Task: estimate the DD-r²SCANH result for C6H4F4Br2N2 (No. 2).
Answer: theoretical band gap 7.12 eV

As measured, Rh2BaB2 (I4/mmm) has a volume of 17.24 Å³/atom (diffraction).
Q: What does DFT (LDA) give for Rh2BaB2 (No. 139)?
A: The volume is 16.6 Å³/atom.

As measured, Mn3Si (cubic, Fm-3m) has a formation enthalpy of -110.5 kJ/mol (298 K).
Task: estimate the DFT (r2SCAN) result for Mn3Si (No. 223) (remark: doubtful).
Answer: formation energy -0.04 eV/atom

Q: What does DFT (PBEsol) give for CoRuSi4 (No. 166) (P = 10 GPa)?
A: The volume is 13.0 Å³/atom.